Q: What does GW (G0W0@PBEsol) give for MgZnSn2O6 (R3, rhombohedral)?
A: The computed E_gap is 4.1 eV.

Task: estimate the DFT-LDA result for CrSe2 (P63/mmc).
Answer: computed E_gap 0.6 eV
When CrSe2 (1H (trigonal prismatic) monolayer, P63/mmc) is measured, the band gap is 0.75 eV (monolayer, film, nanostructure, scanning tunneling spectroscopy).

Task: estimate the HSE06@PBE result for YTaO4 (Cmc21) (at 10 GPa).
Answer: computed E_gap 5.5 eV
Experimentally, YTaO4 (P2/c) has an optical gap of 5.1 eV (at an unstated temperature, from absorption and luminescence, on a powder).

Q: What does HSEsol give for Na2Si2O5 (P4/mmm, tetragonal)?
A: The computed E_gap is 2.8 eV.

Q: What does PBE+D3(BJ) give for SbSBr (Pnma, orthorhombic) (under biaxial strain of +2.25% in the (001) plane, other dimensions fixed)?
A: The computed E_gap is 1.6 eV.
Experiment gives unstrained SbSBr (Pnma) a band gap of 2.2 eV (single crystal, photoconductivity spectrum).

Task: estimate the rVV10 result for Ti3MoSe8 (P-6m2, hexagonal) (lattice parameters set to W3MoSe8 values).
Answer: computed E_gap 0.0 eV

Q: What does HSE give for BiNbO4 (Cmmm, orthorhombic)?
A: The computed E_gap is 2.4 eV.
When BiNbO4 (phase not stated) is measured, the band gap is 3.5 eV.

Task: estimate the GGA-PBEsol result for CaCdAsI (Pmm2, orthorhombic).
Answer: computed E_gap 1.0 eV

Task: estimate the HSE06@PBE result for Pb2ZrSnO6 (Amm2) (+2% biaxial strain in the (001) plane).
Answer: computed E_gap 3.3 eV

Task: estimate the GW (G0W0@LDA) result for Janus SnSSe (P3m1) (+1.5% biaxial strain in the (0001) plane, other dimensions held).
Answer: computed E_gap 1.2 eV
As measured, SnSSe (alloy, P-3m1) has a band gap of 1.59 eV (nanostructure, diffuse reflectance).

Q: What does GGA-PBEsol give for PdGe (P6_3/mmc, hexagonal) (starting from the wurtzite structure)?
A: The computed E_gap is 0.0 eV.

Q: What does LAK give for K2TaNbO6 (Fm-3m, cubic)?
A: The computed E_gap is 2.3 eV.
When KTa0.5Nb0.5O3 (alloy) is measured, the band gap is 3.6 eV.

Q: What does GGA-PBEsol give for Y2MnIrPb2 (P-4m2, tetragonal) (lattice parameters set to Y2MnCoPb2 values)?
A: The computed E_gap is 0.0 eV.

Task: estimate the GGA-PBEsol result for TaW2MoN4 (P3m1, trigonal) (+2.4% equibiaxial strain in (0001)).
Answer: computed E_gap 0.0 eV

Q: What does HSE give for WReS4 (P-6m2, hexagonal) (under an applied pressure of 1 GPa)?
A: The computed E_gap is 0.0 eV.

Task: estimate the GW (G0W0@PBE) result for rock-salt SrTe (Fm-3m, cubic).
Answer: computed E_gap 2.9 eV
In experiments on SrTe (Fm-3m), the smallest direct gap is 3.6 eV (optical spectroscopy).

Q: What does SCAN give for TiSiO4 (P2, monoclinic) (-3.6% [010] uniaxial strain)?
A: The computed E_gap is 4.1 eV.

Task: estimate the r²SCAN+rVV10 result for Sn5MgS6 (P4mm, tetragonal).
Answer: computed E_gap 0.4 eV

Task: estimate the HSE06@PBE result for ZrO2 (P42/nmc) (-1.5% biaxial strain in the (001) plane).
Answer: computed E_gap 6.2 eV
As measured, unstrained ZrO2 (tetragonal, P42/nmc) has a band gap of 5.8 eV.

Task: estimate the DFT-LDA result for NbTiSe2Te2 (P3m1).
Answer: computed E_gap 0.0 eV

Q: What does HSE06@PBE give for BaSrHf2O6 (P4/mmm, tetragonal) (-2% equibiaxial strain in (001))?
A: The computed E_gap is 5.3 eV.

Q: What does HSE06@PBE give for InAl5As6 (Pmm2, orthorhombic)?
A: The computed E_gap is 1.9 eV.

Task: estimate the GGA-PBE result for ilmenite MgSnO3 (under an applied pressure of 2.5 GPa).
Answer: computed E_gap 2.9 eV
In experiments on MgSnO3 (phase not stated), the optical gap is 3.38 eV (film, direct allowed, spray-deposited from 1:1 Mg:Sn solution, annealed at 500 C, Tauc plot).

Task: estimate the GGA-PBEsol result for NaNbO3 (Amm2).
Answer: computed E_gap 2.1 eV
In the lab, NaNbO3 (Pbcm) shows a band gap of 3.4 eV (photoconductivity).

Task: estimate the HSE result for ordered Sn0.25Ge0.375Si0.375 (Pm, monoclinic) (remark: doubtful: the step to a band edge, which was taken from another method's bands, may not hold here).
Answer: computed E_gap 0.5 eV

Q: What does HSE give for MoV3O8 (C2/m) (+1.5% biaxial strain in the (001) plane, other dimensions held)?
A: The computed E_gap is 0.0 eV.

Task: estimate the HSE06@PBE result for ordered CdSe0.5Te0.5 (P-4m2, tetragonal).
Answer: computed E_gap 1.1 eV

Task: estimate the DFT-LDA result for Fe3NiB2 (Cmcm, orthorhombic).
Answer: computed E_gap 0.0 eV

Task: estimate the rSCAN result for tetragonal WSi2 (I4/mmm, tetragonal).
Answer: computed E_gap 0.0 eV
Experimentally, WSi2 (hexagonal, P6222) has a band gap of 0.4 eV (film, resistivity vs temperature).

Q: What does GGA-PBE give for TiTaW2 (P-3m1) (+1% uniaxial strain along [11-20])?
A: The computed E_gap is 0.0 eV.

Q: What does GGA-PBE give for a two-dimensional crystal of NbMoS4 (remark: doubtful: the gap is so narrow that the bands may be crossed or inverted)?
A: The computed E_gap is 0.1 eV.

Task: estimate the PBE+D3 result for In3Ga3N4As2 (P3m1, trigonal).
Answer: computed E_gap 0.0 eV